tetragonal Al₃Zr | GGA-PBE | energy of formation: -0.5 eV per atom [lab value: formation enthalpy = -206.4 kJ/mol (D023 tetragonal (tI16), 298 K, solution calorimetry in liquid Al)]
As₃In₆P₂Sb (Cm) | GGA-PBE | energy of formation: -0.2 eV per atom
2H-WSSe (P63mc) | PET-OMAD-S+D3(BJ) (machine-learned potential) | energy of formation: -0.8 eV per atom
ordered In₀.₅Ga₀.₅Se₀.₇₅Te₀.₂₅ (Pm) | PET-MAD-S 1.6+D3(BJ) (machine-learned potential) | energy of formation: -0.6 eV per atom